DFT results

* ZnB4Pb (space group Pmmm): DFT-PBEsol E_f 0.61 eV per atom
* Cs2PdBr4 (cesium tetrabromopalladate(II)) (space group P4/mmm): DFT-PBEsol E_f -1.34 eV per atom
* Mo2S2SeTe (space group P3m1): MACE-MPA-0 (machine-learned potential) (remark: doubtful: it includes the strain energy of another functional's geometry) E_f -0.60 eV per atom
* Ti3WGe8 (space group Amm2): SevenNet-0 (machine-learned potential) (remark: doubtful: it relaxed to a cell whose proportions differ from the given one's by over 8%) E_f -0.28 eV per atom
* Tl2VO3 (space group Pnma): PBE+U E_f -1.74 eV per atom
* AlTaSe4 (space group P-6m2): DFT (LDA) (remark: doubtful: it includes the strain energy of another functional's geometry) E_f -0.58 eV per atom
* Sc2Hf3C4N (space group R3m): PW91 (remark: doubtful: it includes the strain energy of another functional's geometry) E_f -1.03 eV per atom
* MgZnSe2 (space group P3m1): SCAN (remark: doubtful: it includes the strain energy of another functional's geometry) E_f -1.09 eV per atom
* NbN (niobium mononitride) (space group P6_3mc): PET-OMAD-S (machine-learned potential) E_f -0.88 eV per atom; vs observed: NbN (hexagonal): formation enthalpy = -56.8 kcal/mol
* GdMn2AlAs (space group I4mm): DFT-PBEsol E_f -0.45 eV per atom
* TaNbN2 (space group P-6m2): DFT (LDA) (remark: doubtful: it includes the strain energy of another functional's geometry) E_f -1.55 eV per atom
* Al3PAsSb (space group Cm): r2SCAN+D3(BJ) (remark: doubtful: it includes the strain energy of another functional's geometry) E_f -0.49 eV per atom
* HfVAsP (space group Imm2): vdW-DF-cx (remark: doubtful: it includes the strain energy of another functional's geometry) E_f -0.77 eV per atom
* BaFCl (space group P4/nmm): DFT-PBE E_f -3.28 eV per atom
* MgSiO3 (magnesium metasilicate) (space group R32): PBEsol+D3 (remark: doubtful: it includes the strain energy of another functional's geometry) E_f -2.84 eV per atom; vs observed: MgSiO3 (phase not stated): formation enthalpy = -370.2 kcal/mol (298 K)
* Hf2CuZnSi4 (space group P-4m2): DFT-PBE (remark: doubtful: it includes the strain energy of another functional's geometry) E_f -0.44 eV per atom
* In5GaSbBi5 (space group Pmm2): PBE+D3(BJ) E_f 0.00 eV per atom
* Ba3HfSn2O9 (space group P4/mmm): DFT-PBEsol E_f -2.67 eV per atom
* Li4CTe6O (space group P-62m): MACE-MPA-0 (machine-learned potential) E_f -0.31 eV per atom
* NbTi2VS8 (space group P2/m): DFT-PBEsol E_f -1.09 eV per atom
* Li2AuCl3 (space group P-3m1): DFT-PBE (remark: doubtful: it includes the strain energy of another functional's geometry) E_f -1.13 eV per atom
* Cu3Au-type PtCu3: PET-OMat-S (machine-learned potential) E_f -0.15 eV per atom; vs observed: formation enthalpy = -43.2 kJ/mol, or -0.112 eV per atom
* NaCu3O2 (space group R-3m): r2SCAN+D3(BJ) (remark: doubtful: it includes the strain energy of another functional's geometry) E_f -0.67 eV per atom
* HgMnV3O10 (space group C2/m): PBE+U E_f -1.95 eV per atom
* TaVO5 (space group Pm): DFT-r2SCAN (remark: doubtful: it includes the strain energy of another functional's geometry) E_f -2.69 eV per atom
* ScInGaN3 (space group P3m1): DFT-PBEsol (remark: doubtful: it includes the strain energy of another functional's geometry) E_f -0.68 eV per atom
* AsSbSeTe2 (space group Imm2): PBE+D3 (remark: doubtful: it includes the strain energy of another functional's geometry) E_f 0.06 eV per atom
* Zn3HgTe4 (space group P63mc): DFT (LDA) (remark: doubtful: it includes the strain energy of another functional's geometry) E_f -0.17 eV per atom
* BaSrSb4O12 (space group P2/m): MACE-MPA-0 (machine-learned potential) E_f -2.09 eV per atom
* Ga2PAs (space group Pm), Pm order with 56% unlike pairs: DFT (LDA) E_f -0.36 eV per atom
* Ge11Si (space group P3m1): DFT-r2SCAN E_f 0.00 eV per atom
* InLi3H8N4 (space group I-4): WC (remark: doubtful: it includes the strain energy of another functional's geometry) E_f -0.37 eV per atom